Simulation summary

tetragonal YPt5Ge (#123) by r²SCAN => yttrium 4d density of states at the Fermi energy per eV per yttrium atom 0.11, platinum 5d density of states at the Fermi energy per eV per platinum atom 0.19, germanium 4s density of states at the Fermi energy per eV per germanium atom 0.031, germanium 4p density of states at the Fermi energy per eV per germanium atom 0.12
langbeinite-type K2Zn2Be3F12 by r²SCAN => E_hull 10 meV per atom, cohesive energy (E_coh) 4.55 eV per atom, density 3.16 g/cc
triclinic KCo(SO4)2 (#2) by r2SCAN+U => magnetization M 0.0 μ_B/atom
trigonal Pa(SO4)2Cl (#164) by r²SCAN => m_e* 5.10 mₑ
tetragonal LaYAg2Sb4 (#99) by r2SCAN+rVV10 => ⟨q_Bader⟩(La) 1.49 e, ⟨q_Bader⟩(Y) 1.70 e, ⟨q_Bader⟩(Ag) -0.16 e, ⟨q_Bader⟩(Sb) -0.71 e
tetragonal Ca2CoH5 (#107) by r²SCAN => hole effective mass in the ab plane 1.9 mₑ, m*_h,∥c 1.2 mₑ
NbFe4Ni (F-43m) by r²SCAN => real part of the dielectric function at 633 nm -3.0, imaginary part of the dielectric constant at a wavelength of 633 nm 30
tetragonal SrNiSiN (#129) by r²SCAN => shear modulus of elasticity 52.2 GPa, elastic modulus (E) 135 GPa, ν 0.30, density 5.05 g/cc, bulk modulus of elasticity 110 GPa, Ranganathan–Ostoja-Starzewski anisotropy index 0.18
LaNi2Ir (R-3m) by r²SCAN => bare Drude plasma energy 3.22 eV, lowest unscreened intraband plasma energy over electric-field directions 2.29 eV, lowest plasmon energy 9.00 eV, −ε_1/ε_2 at 633 nm 0.14, total solar absorptance of an opaque surface 42 %, luminous transmittance of a 10 nm thick film 23 %
CsCl-type NdHg by r²SCAN => reflectance at 450 nm 52 %, reflectance at 550 nm 53 %, reflectance at 633 nm 55 %, reflectance at 650 nm 55 %
monoclinic Tl2Pb2Te3 (#12) by r2SCAN+rVV10 => computed bandgap 0.7 eV
trigonal RbLiOsCl6 (#149) by r2SCAN+rVV10 => average volume per atom 28 Å³/atom
tetragonal Sc5Ru4Cu (#123) by r²SCAN => 3d orbital population per Sc atom (occupied states) 1.8, scandium 3d band centre (filled states only, Fermi level at zero) -1.90 eV, 4d orbital population per Ru atom (occupied states) 7.6, ruthenium 4d band centre (filled states only, Fermi level at zero) -1.78 eV, 3d orbital population per Cu atom (occupied states) 9.7, copper 3d band centre (filled states only, Fermi level at zero) -3.42 eV
monoclinic ThPuBr5 (#11) by r2SCAN+rVV10 => N(E_F) including spin-orbit coupling 0.41 per eV per atom
hexagonal Ca2RuAl3 (#194) by r²SCAN => absorption cross section per unit volume of a small sphere in water from 400 to 700 nm 16 μm²/μm³, absorption cross section per unit volume of a small sphere in water from 700 to 1350 nm 5.7 μm²/μm³
triclinic C10H12O3N2 (#1) by r2SCAN+rVV10 => hole effective mass m_h* at 6° from [100] 4.8 mₑ, hole effective mass at 7° from the normal to the ac plane 15 mₑ, m_h at 13° to [001] 22 mₑ
monoclinic Tl2Ag2MnO6 (#12) by r²SCAN => principal component of the electric field gradient at the thallium site 21.8 ×10²¹ V/m², electric field gradient asymmetry η at the thallium nucleus 0.41, principal component of the electric field gradient at the silver site -18.6 ×10²¹ V/m², electric field gradient asymmetry η at the silver nucleus 0.16, principal component of the electric field gradient at the manganese site -3.03 ×10²¹ V/m², electric field gradient asymmetry η at the manganese nucleus 0.23
Sr4CoFeO8 (Cmmm) by r2SCAN+U shifted to the HSE06 gap => computed offset of the absorption onset above the band gap 0.12 eV, direct absorption onset at α = 10 μm⁻¹ 1.57 eV, optical absorption coefficient for vertical transitions at a wavelength of 589 nm 27 per μm, maximum theoretical PV efficiency for a 0.5-micrometer-thick absorber (direct absorption only) 29.7 %
tetragonal Hf3FeRh2 (#123) by r²SCAN => stiffness coefficient c11 234 GPa, stiffness coefficient c12 159 GPa, stiffness coefficient c13 128 GPa, stiffness coefficient c33 255 GPa, stiffness coefficient c44 58.2 GPa, stiffness coefficient c66 63.0 GPa
LaZrTaN3 (P21/m) by HSE => computed bandgap 0.0 eV
orthorhombic manganese diphosphide (#58) by r²SCAN => formation enthalpy -0.4 eV per atom
SrYPd2Ga2 (P-3m1) by r²SCAN => reflectance at 450 nm 43 %, reflectance at 550 nm 60 %, reflectance at 633 nm 67 %, reflectance at 650 nm 69 %
Hf3Rh4Cu (Pmmm) by r²SCAN => stiffness coefficient c44 97.5 GPa, stiffness coefficient c55 78.8 GPa, stiffness coefficient c66 89.1 GPa
Rb2AcPuTe4 (P2/m) by HSE => computed smallest direct gap 2.27 eV
SrAlSiH (P3m1) by r²SCAN => magnitude of the Al quadrupole coupling constant 6.51 MHz, highest-frequency Al NQR line 1.95 MHz, principal component of the electric field gradient at the silicon site -1.23 ×10²¹ V/m², electric field gradient asymmetry η at the silicon nucleus 0.00, principal component of the electric field gradient at the hydrogen site 0.44 ×10²¹ V/m², electric field gradient asymmetry η at the hydrogen nucleus 0.00
K2PuCl6 (C2/m) by r2SCAN+U => average volume per atom 31 Å³/atom [expt.: volume 31.14 Å³/atom (diffraction)]
triclinic AgS3Br (#2) by r2SCAN with spin–orbit coupling => spin-orbit-induced spin splitting in the valence band 0.00 meV, spin-splitting parameter α of the valence band 0.00 eV Å, SOC-induced conduction-band spin splitting 0.00 meV, conduction-band spin-splitting coefficient α 0.00 eV Å
tetragonal Cr2MnCo (#99) by r²SCAN => nearest-neighbour Cr–Co distance 2.47 Å, nearest-neighbour Mn–Co distance 2.51 Å, closest Cr–Cr contact distance 2.56 Å
rhombohedral AgCd2PuO6 (#146) by r²SCAN => nearest-neighbour Pu–O distance 2.02 Å, nearest-neighbour Cd–O distance 2.22 Å, nearest-neighbour Ag–O distance 2.30 Å
hexagonal La3Mg3Pt2Au (#189) by r²SCAN => 5d orbital population per La atom (occupied states) 2.4, lanthanum 5d band centre (filled states only, Fermi level at zero) -2.22 eV, 4f orbital population per La atom (occupied states) 0.2, lanthanum 4f band centre (filled states only, Fermi level at zero) -1.96 eV, 5d orbital population per Pt atom (occupied states) 9.0, platinum 5d band centre (filled states only, Fermi level at zero) -3.40 eV
PdSn (Pnma) by r²SCAN => reflectance at 450 nm 59 %, reflectance at 550 nm 60 %, reflectance at 633 nm 62 %, reflectance at 650 nm 62 %
orthorhombic Cs5U2S4AtCl8 (#71) by r2SCAN+rVV10 => closest S–S contact distance 2.07 Å, nearest-neighbour U–Cl distance 2.67 Å, nearest-neighbour Cs–Cl distance 3.42 Å, nearest-neighbour Cs–At distance 3.74 Å